Calculated properties

Q: What does HSE06 (with r2SCAN's spin-orbit coupling added) give for Ca2P2Se6 in P2_1/c (gap: HSE06, wavelength: 589, thickness: 500)?
A: The computed band gap with spin-orbit coupling is 3.17 eV and the computed excess of the least direct gap over the band gap with spin-orbit coupling is 0.03 eV.

In experiments on SrSb2O6 (P-31m), the band gap is 5.0 eV (powder, optical).
Task: estimate the r2SCAN's bands with HSE06's correction to the gap (with spin-orbit coupling) result for PbSb2O6-type SrSb2O6 in P-31m (temperature: 300, carriers: electrons, doping: 19).
Answer: computed band gap with spin-orbit coupling 4.92 eV

Task: estimate the derived from HSE06+D3 and from r2SCAN's bands fitted to HSE06's (with spin-orbit coupling) result for the lutetium magnesium selenide Lu2MgSe4 in R-3m (temperature: 300, bands: hse06, carriers: holes, doping: 19).
Answer: computed band gap with spin-orbit coupling 2.53 eV

Task: estimate the r2SCAN's bands with HSE06's correction to the gap (with spin-orbit coupling) result for Ra2Pb(BO3)2 in C2/m (temperature: 300, carriers: holes, doping: 19).
Answer: computed band gap with spin-orbit coupling 3.72 eV

Task: estimate the derived from HSE06 and from r2SCAN's bands with HSE06's correction to the gap (with spin-orbit coupling) result for ScRhTe in F-43m (temperature: 300, carriers: electrons, doping: 19).
Answer: computed band gap with spin-orbit coupling 0.93 eV

Experiment gives KTaN2 (Pbca) a band gap of 2.5 eV (powder, diffuse reflectance).
Task: estimate the derived from HSE06 and from r2SCAN's bands fitted to HSE06's (with spin-orbit coupling) result for the potassium tantalum nitride KTaN2 in I-42d (temperature: 300, bands: hse06, carriers: holes, doping: 19).
Answer: computed band gap with spin-orbit coupling 3.65 eV

Q: What does derived from HSE06 and from r2SCAN's bands fitted to HSE06's (with spin-orbit coupling) give for the sodium aluminum sulfide NaAlS2 in R-3m (temperature: 300, bands: hse06, carriers: holes, doping: 19)?
A: The computed band gap with spin-orbit coupling is 3.55 eV.

As measured, MgSe (zincblende, F-43m) has a band gap of 4.0 eV.
Q: What does r2SCAN's bands with HSE06's correction to the gap (with spin-orbit coupling) give for the magnesium selenide MgSe in P6_3/mmc (temperature: 300, carriers: holes, doping: 19)?
A: The computed band gap with spin-orbit coupling is 2.89 eV.

Q: What does r2SCAN's bands with HSE06's correction to the gap (with spin-orbit coupling) give for HgBeGeSe4 in I-4?
A: The computed band gap with spin-orbit coupling is 1.63 eV.

In the lab, Hf3N4 (I-43d) shows a band gap of 1.8 eV (cubic Th3P4 type, nearly direct; spectroscopy combined with theory, soft X-ray spectroscopy).
Task: estimate the derived from HSE06 and from r2SCAN's bands fitted to HSE06's (with spin-orbit coupling) result for c-Hf3N4 (temperature: 300, bands: hse06, carriers: electrons, doping: 19).
Answer: computed band gap with spin-orbit coupling 1.83 eV

Q: What does derived from HSE06 and from r2SCAN's bands fitted to HSE06's (with spin-orbit coupling) give for Ca2GeO4 in Pnma?
A: The computed band gap with spin-orbit coupling is 5.46 eV.

Task: estimate the HSE06 (with r2SCAN's spin-orbit coupling added) result for the barium hafnium sulfide Ba2HfS4 in I4/mmm (gap: HSE06, wavelength: 589, thickness: 500).
Answer: computed band gap with spin-orbit coupling 1.62 eV and computed excess of the least direct gap over the band gap with spin-orbit coupling 0.09 eV

Q: What does derived from HSE06 and from r2SCAN's bands fitted to HSE06's (with spin-orbit coupling) give for GaPN2 in Pc (temperature: 300, bands: hse06, carriers: holes, doping: 19)?
A: The computed band gap with spin-orbit coupling is 3.26 eV.

In experiments on Cu2ZnSiS4 (Pmn21), the band gap is 3.25 eV (orthorhombic, wurtzite-derived).
Task: estimate the derived from HSE06 and from r2SCAN's bands fitted to HSE06's (with spin-orbit coupling) result for orthorhombic Cu2ZnSiS4 (temperature: 300, bands: hse06, carriers: holes, doping: 19).
Answer: computed band gap with spin-orbit coupling 2.64 eV

Task: estimate the r2SCAN's bands with HSE06's correction to the gap (with spin-orbit coupling) result for Lu2O2Se in P-3m1 (temperature: 300, carriers: electrons, doping: 19).
Answer: computed band gap with spin-orbit coupling 2.85 eV

In experiments on AgAlTe2 (chalcopyrite, I-42d), the band gap is 2.35 eV.
Task: estimate the derived from HSE06 and from r2SCAN's bands with HSE06's correction to the gap (with spin-orbit coupling) result for the silver aluminum telluride AgAlTe2 in P-4m2 (temperature: 300, carriers: holes, doping: 19).
Answer: computed band gap with spin-orbit coupling 1.29 eV